- In8AlGaP6Sb4 (#5): hybrid DFT (HSE06) mixing enthalpy with respect to Imm2 In<sub>4</sub>GaP<sub>3</sub>Sb<sub>2</sub> and Imm2 In<sub>4</sub>AlP<sub>3</sub>Sb<sub>2</sub> 0.232 meV/atom
- Ir<sub>2</sub>PtZr (P4/mmm, No. 123), neutral missing Pt atom (VPt), 32-atom host supercell, chemical potentials taken from the elemental phases: hybrid DFT (HSE06) (remark: doubtful: it includes the strain energy of another functional's geometry) formation energy 4.17 eV
- indium disilicate (In<sub>2</sub>Si<sub>2</sub>O<sub>7</sub>) (C2/m, No. 12), Hf replacing In (HfIn), 1 in every 6 substituted: hybrid DFT (HSE06) calculated largest energy gap near the Fermi level 4.503 eV, calculated highest occupied to lowest unoccupied eigenvalue gap 0.000 eV
- cubic hafnium(IV) nitride (I-43d, No. 220), Ti replacing Hf (TiHf), 1 in every 12 substituted: PBE0 calculated largest energy gap near the Fermi level 2.400 eV, calculated highest occupied to lowest unoccupied eigenvalue gap 2.400 eV; vs measured: undoped Hf3N4 (I-43d): band gap 1.8 eV (at an unstated temperature, by x-ray absorption and emission)
- Al<sub>3</sub>CuLa<sub>2</sub>Zn<sub>4</sub> (P-4m2, No. 115): DFT (PBEsol) ΔH<sub>f</sub> -0.36 eV atom⁻¹
- (100) Ga<sub>2</sub>Pd<sub>6</sub>Sc surface (C2/m, No. 12), film 7.6 angstroms in thickness: hybrid DFT (HSE06) (remark: doubtful: it includes the strain energy of another functional's geometry) surface energy γ 1.44 J m-2
- Ni<sub>3</sub>S<sub>2</sub>Se<sub>2</sub>Sn (C2, No. 5), neutral S-on-Sn antisite defect (SSn), periodic cell with 32 atoms: hybrid DFT (HSE06) electronic density of states near the Fermi level (within about 0.4 eV) 0.499 states/eV per atom
- (10-10) Al<sub>3</sub>Hf<sub>3</sub>Ir<sub>2</sub>Rh surface (P-62m, No. 189), film 6.2 angstroms in thickness: r2SCAN+rVV10 work function φ 3.91 eV
- titanium trisulfide (TiS<sub>3</sub>) (Cmcm, No. 63), free-standing 2D crystal, thickness of 3 layers: DFT (LDA) conduction band minimum below the vacuum level 5.23 eV
- Al<sub>2</sub>CTi<sub>6</sub> (Fm-3m, No. 225): hybrid DFT (HSE06) (remark: doubtful: it includes the strain energy of another functional's geometry) ΔH<sub>f</sub> -0.47 eV atom⁻¹
- Al<sub>2</sub>AsB<sub>4</sub>N<sub>5</sub> (Cm, No. 8), neutral missing Al atom (VAl) (site 2 of 2), 24-atom host supercell, chemical potentials taken from the elemental phases: AM05 (remark: doubtful: it includes the strain energy of another functional's geometry) formation energy 4.54 eV
- VNbO4 (C2/c), (110) surface, 8.8 Å film: DFT (r2SCAN) conduction band minimum below the vacuum level 4.36 eV
- C14 Ir<sub>2</sub>Mg, neutral missing Ir atom (VIr) (12-fold site), Ir-rich limit, 36-atom supercell: vdW-DF (remark: doubtful: it includes the strain energy of another functional's geometry) formation energy 0.50 eV
- Al<sub>3</sub>BaZn (I4mm, No. 107): DFT (r2SCAN) electronic density of states near the Fermi level (within about 0.4 eV) 0.315 states/eV per atom
- Cu<sub>2</sub>GeTe<sub>4</sub>Zn (I-42m, No. 121), Pt replacing Cu (PtCu), 1 in every 10 substituted: DFT (PBEsol) substitution energy 0.51 eV
- (001) AuBi surface (Fddd, No. 70), film 11.6 angstroms in thickness: DFT (r2SCAN) surface energy γ 0.36 J m-2
- CaH4SeO6 (C2/c), neutral H vacancy (site 1 of 2), 24-atom cell: HSE12s calculated largest energy gap near the Fermi level 4.352 eV, calculated highest occupied to lowest unoccupied eigenvalue gap 4.352 eV, total spin moment m<sub>s</sub> of the cell 1 μ_B, maximum spin magnetic moment on a single atom 0.776 μ_B
- Mg2ZnCd2O5 (Cm): DFT (r2SCAN) m<sub>e</sub>* 0.24 m_e
- (110) Bi<sub>3</sub>Se<sub>2</sub>Te<sub>2</sub> surface (C2/m, No. 12), film 8.3 angstroms in thickness: DFT (r2SCAN) ionization energy 4.44 eV
- Sn<sub>2</sub>SrZn (P2<sub>1</sub>/m, No. 11): DFT (r2SCAN) length of lattice vector a 4.994 angstrom, b lattice parameter 4.509 angstrom, unit-cell parameter c 10.01 angstrom, ρ<sub>calc</sub> 5.931 g/cm3, average nearest-neighbor distance ⟨d<sub>NN</sub>⟩ 2.847 angstrom, angle β between the conventional lattice vectors a and c 104.1 deg
- Pt<sub>6</sub>Zn<sub>5</sub>Zr (C2/m, No. 12), neutral missing Zn atom (VZn) (site 3 of 3), periodic cell with 36 atoms: hybrid DFT (HSE06) (remark: doubtful) electronic density of states near the Fermi level (within about 0.4 eV) 0.210 states/eV per atom
- Bi<sub>3</sub>OSe<sub>3</sub> (P6<sub>3</sub>/m, No. 176), F replacing O (FO), 1 in every 4 substituted: r2SCAN+D3(BJ) (remark: doubtful) electronic density of states near the Fermi level (within about 0.4 eV) 0.374 states/eV per atom
- In<sub>2</sub>Ni<sub>6</sub>SbSn (P-6m2, No. 187), Co replacing Ni (CoNi) (next to 2 In, 6 Ni and 3 Sb), 1 in every 24 substituted: mBEEF (remark: doubtful: it includes the strain energy of another functional's geometry) substitution energy 0.50 eV
- (100) CeKSe<sub>4</sub> surface (P4/nbm, No. 125), film 9.4 angstroms in thickness: DFT (r2SCAN) ionization energy 3.95 eV